First-principles data

Q: What does r²SCAN give for Al6N2P3As in Cm?
A: The lattice constant a is 13.57 Å, the lattice constant b is 3.628 Å and the lattice constant c is 8.484 Å.

Q: What does r²SCAN give for the (010) face of ZrTiN in Pmmn (t_film = 10.3 Å)?
A: The surface energy is 1.82 J/m².

Q: What does r²SCAN give for neutral Zn on the Cu site (4-fold site) in La2Cu3ZnAl4 in P-4m2 (30-site supercell)?
A: The mean outward shift of the defect site's first shell of neighbours is 0.069 Å and the largest shift of a host atom is 0.070 Å.

Task: estimate the r²SCAN result for the (100) face of V9Ir in C2/m (t_film = 12.0 Å).
Answer: work function 3.83 eV

Q: What does GGA-PBEsol give for Ni substituting for Fe in L10 FePt in P4/mmm (1 in 16)?
A: The density of states within about 0.4 eV of the Fermi level is 0.812 states/eV per atom, the spin polarisation near the Fermi level is -31.88 %, the net spin moment of the cell is 50.13 μB and the largest spin moment on one atom is 2.976 μB.

Task: estimate the MACE-MPA-0 (machine-learned potential) result for the (001) face of SrIrIn2 in Cmcm (t_film = 8.0 Å).
Answer: surface energy 0.75 J/m²

Q: What does PBEsol+DMFT give for the (110) face of Sc2NbZn in P4/mmm (t_film = 6.5 Å)?
A: The largest lasting moment of a d shell in the paramagnet is 0.147 μB, the largest instantaneous moment of a d shell is 1.814 μB and the mass enhancement of the quasiparticles is 1.034.

Task: estimate the vdW-DF2 result for the (010) face of CaAu3Sn3 in P21/m (t_film = 4.7 Å) (remark: doubtful).
Answer: density of states within about 0.2 eV of the Fermi level 0.379 states/eV per atom

Task: estimate the v2-sregTM result for W substituting for Zr (site 1 of 2) in ZrCo3B2 in R-3m (1 in 6).
Answer: density of states within about 0.4 eV of the Fermi level 0.512 states/eV per atom

Task: estimate the HSE result for the (010) surface of Cu2GeS3 in Fdd2 (5.6 Å film).
Answer: ionization energy 5.83 eV

Q: What does r2SCAN+rVV10+SOC give for the (010) face of Ga4AlP4Sb in Cm (t_film = 5.9 Å) (remark: doubtful: it includes the strain energy of another functional's geometry)?
A: The surface energy is 0.98 J/m².

Task: estimate the GGA-PBEsol result for AgBGeO4 in I-4 (remark: without LO-TO splitting).
Answer: highest zone-center phonon 921 cm⁻¹

Q: What does PBEsol+DMFT give for the (111) face of Ni6Zn2C in Fm-3m (t_film = 12.5 Å)?
A: The calculated band gap is 0.00 eV.

Q: What does r2SCAN+SOC give for substitutional Cl on the Te site in Sc6IrTe2 in P31m (site fraction 1/12)?
A: The density of states within about 0.4 eV of the Fermi level is 0.865 states/eV per atom.

Q: What does GGA-PBEsol give for the (11-20) face of CdZn3Se2Te2 in R3m (t_film = 4.2 Å)?
A: The electron affinity is 3.34 eV.

Task: estimate the SCAN+rVV10 result for Ga7AlN5As3 in P1.
Answer: density of states within about 0.4 eV of the Fermi level 0.079 states/eV per atom

Task: estimate the GGA-PBEsol result for a neutral As vacancy (site 4 of 4) in InGa5P2As4 in Pmm2 (24-atom cell) (remark: doubtful).
Answer: net spin moment of the cell 0.119 μB and largest spin moment on one atom 0.009 μB

Q: What does HSE give for substitutional Sb on the Si site in Hf3SiO8 in P-43m (site fraction 1/4)?
A: The lattice constant a is 5.037 Å, the mean distance from the doped site to its 4 nearest neighbours is 2.003 Å and the change in volume per atom is 2.434 %.

Q: What does vdW-DF-cx give for a (101) thin film of Sc3PdGa2 (~9 Å slab cut parallel to the {310} planes of the cubic parent structure)?
A: The work function is 3.11 eV.

Q: What does MS0 give for the (100) surface of MgCdZn3Te5 in Imm2 (8.8 Å film)?
A: The ionization energy is 5.44 eV.

Task: estimate the GGA-PBEsol result for MnVFe16Pd6 in Fmmm (remark: doubtful).
Answer: formation energy 0.09 eV per atom

Q: What does HSE give for the (100) face of KAg2VO4 in I-42m (t_film = 14.5 Å)?
A: The calculated smallest direct gap is 2.657 eV.

Q: What does HSE give for the (11-20) face of HfAuAl in P-6m2 (t_film = 4.4 Å)?
A: The density of states within about 0.2 eV of the Fermi level is 0.609 states/eV per atom.

Task: estimate the GGA-PBEsol result for KAgF3 in Pm-3m.
Answer: density of states within about 0.4 eV of the Fermi level 0.262 states/eV per atom

Q: What does HSE give for PdTe5 in P2/m?
A: The density of states within about 0.4 eV of the Fermi level is 0.319 states/eV per atom.

Task: estimate the optB88-vdW result for TaW2S5Se in Cm.
Answer: formation energy -1.07 eV per atom

Task: estimate the r²SCAN result for a neutral S-site vacancy (next to 2 Mo and 1 Ta) in ZrTa2MoS8 in Pmm2 (24-atom supercell, referenced to the pure elements) (remark: doubtful: it includes the strain energy of another functional's geometry).
Answer: formation energy 2.98 eV

Task: estimate the HISS result for the (110) face of ZrMoO4 in I41/amd (t_film = 5.3 Å).
Answer: ionization energy 5.61 eV

Task: estimate the PET-OMat-S (machine-learned potential) result for the (100) face of Ga4NPAs2 in I-42m (t_film = 5.3 Å).
Answer: surface energy 0.82 J/m²

When Co (cubic close-packed (fcc), nanocrystalline, Fm-3m) is measured, the ordered moment is 1.8 μB (film, 21.6 nm, for Co, 300 K, SQUID magnetometry).
Q: What does r2SCAN+SOC give for Co in Fm-3m?
A: The density of states within about 0.4 eV of the Fermi level is 0.749 states/eV per atom, the largest spin moment on one atom is 1.891 μB and the largest orbital moment on one atom, in size is 0.071 μB.

Q: What does r2SCAN+D4 give for a neutral O vacancy (site 4 of 4) in KH3Cu2S2O10 in C2/m (36-atom cell)?
A: The net spin moment of the cell is 4 μB and the largest spin moment on one atom is 0.734 μB.

Q: What does r²SCAN give for a neutral Ta-site vacancy (site 3 of 3) in Ta3V4Sn in P4/mmm (32-atom supercell, referenced to the pure elements)?
A: The formation energy is 3.06 eV.